We ran LDA on rhombohedral RuCo (space group R-3m, no. 166) (using the RuIr cell parameters) and found that its density of states within about 0.2 eV of the Fermi energy is 1.632 states/eV per atom, its ⟨v_F⟩ is 3.545 10⁵ m/s, its DOS spin polarization near E_F is -18.87 % and its max. atomic spin moment m_s is 1.176 Bohr magnetons.

When CsPbBr2I (space group P4/mmm) (+1.6% biaxial strain in the (100) plane, other dimensions held) is calculated with PBEsol, the average nearest-neighbor distance is 3.250 Å, the minimum first-shell distance around Pb is 2.940 Å and the first-shell Pb bond distance (max.) is 3.192 Å.

We ran PBE on rhombohedral BiMn2SbO6 (space group R3, no. 146) (FM ordering) and found that its max. atomic spin moment m_s is 3.633 Bohr magnetons.

We ran PBE on rhombohedral KO3Br (space group R3m, no. 160) (-3% biaxial strain in (0001), no Poisson relaxation) and found that its m_e* is 0.80 m_0.

We ran PBEsol on tetragonal NaCuSe (space group P4/nmm, no. 129) (+1.2% strain applied along the [110] axis) and found that its lattice parameter a is 4.033 Å, its lattice parameter c is 6.783 Å, its density is 4.984 g/cm^3, its average nearest-neighbor distance is 2.652 Å, its minimum first-shell distance around Se is 2.510 Å and its first-shell Se bond distance (max.) is 2.510 Å. When unstrained NaCuSe (P4/nmm) is measured, a = 4.1, c = 6.82 Å (diffraction).

We ran MACE-MPA-0+D3(BJ) (machine-learned potential) on wurtzite BN (uniaxially strained by +3% along [0001], zero transverse strain) and found that its elastic strain energy is 15.25 meV/atom and its uniaxial stress (tension positive) is 26.84 GPa.

We ran LDA on orthorhombic CoCu (space group Cmmm, no. 65) and found that its total magnetic moment per atom is 0.79 μB/atom.

We ran r2SCAN on TaNbO4 (space group Pmmm) (+1% uniaxial strain along [010]) and found that its mean atomic volume is 11.9 A^3/atom.

When tetragonal Na2NiCoAs2 (space group P-4m2, no. 115) is calculated with WC, the total magnetic moment per atom is 0.30 μB/atom.

We ran rVV10 on orthorhombic Mn5FeSn2 (space group Amm2, no. 38) (at a pressure of 15 GPa) and found that its total magnetic moment per atom is 1.14 μB/atom.

When tetragonal RuNiGe2 (space group P4/mmm, no. 123) is calculated with SevenNet-l3i5 (machine-learned potential), the formation energy from the elements is -0.15 eV atom⁻¹.

When FeP2S4 (space group Pnma) (at 3 GPa) is calculated with PBEsol (remark: doubtful), the mean atomic volume is 15.4 A^3/atom.